First-principles data

[PBE+D3(BJ)] GaIn2Se2S in Cm, (100) in-plane biaxial strain of +2.4%: volume = 27.6 Å³/atom
[revPBE+D3(BJ)] hexagonal HgO in P3121: volume = 17.0 Å³/atom; vs expt.: HgO (Imm2): volume 16.13 Å³/atom (diffraction)
[DFT (PBE)] ordered Ta0.5Nb0.5N in C2: volume = 10.9 Å³/atom
[DFT (PBE)] LiNbCl6 in R-3: volume = 24.9 Å³/atom
[SevenNet-0 (machine-learned potential)] AgNb in P-6m2: volume = 18.0 Å³/atom
[PET-OMat-S (machine-learned potential)] HfMg14Li in Amm2: volume = 22.4 Å³/atom
[DFT (PBE)] ordered In0.5GaAl0.5O3 in R3, (0001) in-plane biaxial strain of +1%: volume = 10.6 Å³/atom
[DFT (PBE)] Hf2TiWN4 in P2/m: volume = 10.8 Å³/atom